DFT results

Compound, Symmetry, System, observed, Functional, Result
ZnSe, R3m, -, ZnSe (F-43m): band gap 2.82 eV, HSE06, calculated band gap 2.46 eV
NbZrSe₃Te, Pm, +1.5% biaxial strain parallel to (001), -, r2SCAN, mean density of states in a window of roughly ±0.4 eV centred on E_F 0.526 states/eV per atom
Cd₃Mg₃S₄Se₂, P3m1, "+3% (0001) biaxial strain, out-of-plane dimension fixed", -, GLLB-SC, average electron effective mass 0.22 m_0
NiMoTi₂, P4/mmm, -, -, HSE06, formation energy per atom -0.24 eV/atom
ZnBa₂S₃, Pnma, +0.8% biaxial strain parallel to (001), "unstrained ZnBa2S3 (Pnma): band gap 3.18 eV (powder, optical absorption spectrum)", HISS, calculated band gap 3.28 eV
Mg3ZnSeTe3, P3m1, -, -, HSE06, calculated minimum direct band gap 2.429 eV; median energy of optical excitations 5.913 eV
Pt₂Sn₂TiSe₁₀, P3m1, under uniaxial strain of +2.4% in the [11̄00] direction, -, r²SCAN+rVV10, "ΔE vs. the undeformed cell 4.473 meV/atom; σ (uniaxial, tension positive) 2.615 GPa"
PZO, R3̄c, -, -, LDA, average electron effective mass 0.39 m_0
ZrTaMo2S8, Pmm2, -1% biaxial strain in the (010) plane, -, MS-PBEl, mean density of states in a window of roughly ±0.4 eV centred on E_F 0.470 states/eV per atom
TaMn2Ga, Fm-3m, -, -, r²SCAN+rVV10, mean density of states in a window of roughly ±0.2 eV centred on E_F 0.624 states/eV per atom; ⟨v_F⟩ 3.499 10⁵ m/s; spin polarisation in the vicinity of the Fermi level -2.40 %; maximum local spin moment 3.092 Bohr magnetons
Nb2TaW6, C2/m, -, -, MS2, mean density of states in a window of roughly ±0.2 eV centred on E_F 0.414 states/eV per atom
AlCu₈, I4/mmm, -, -, PBEsol, volume 11.6 Å³/atom